{"compound": "rhombohedral As1 O3 Tl3", "space_group": "#160", "method": "HSE06 with spin-orbit coupling where it matters, averaged at 300 K, over all directions", "mean hole mass in HSE06 [mₑ]": 0.87}
{"compound": "tetragonal cerium protactinium carbide (CePa3C4)", "space_group": "#123", "method": "r2SCAN+rVV10", "volume [Å³/atom]": 16.6}
{"compound": "LiNbO3-type PbNiO3", "method": "HSE06 hybrid DFT", "computed band gap [eV]": 1.20}
{"compound": "hexagonal Ba1 K1 O6 Pd1 Ta1", "space_group": "#186", "system": "neutral O-site vacancy (VO)", "method": "r2SCAN+rVV10", "change of the net moment by a vacancy [μB]": 0.00}
{"compound": "ZnInGaON2", "space_group": "Cc", "method": "r2SCAN meta-GGA", "energy of formation [eV/atom]": -0.77}
{"compound": "tetragonal cesium rubidium calcium fluoride (Cs2RbCa2F7)", "space_group": "#139", "method": "r2SCAN+rVV10", "volume [Å³/atom]": 19.4}
{"compound": "La2NiO4", "space_group": "P42/ncm", "method": "r2SCAN meta-GGA", "volume [Å³/atom]": 13.6, "experiment": "volume 13.51 Å³/atom (diffraction)"}
{"compound": "orthorhombic Ag2 S1 Sn1 Te2", "space_group": "#36", "method": "r2SCAN+rVV10", "density-of-states mass of the electrons [mₑ]": 0.08, "density-of-states mass of the holes [mₑ]": 1.63, "electrons' least distance to the next band, among the states near their edge [eV]": 0.77, "electron mass in the lightest direction [mₑ]": 0.06, "electron mass in the heaviest direction [mₑ]": 0.15, "distance from the electrons' edge to the other spin's [eV]": 0.00}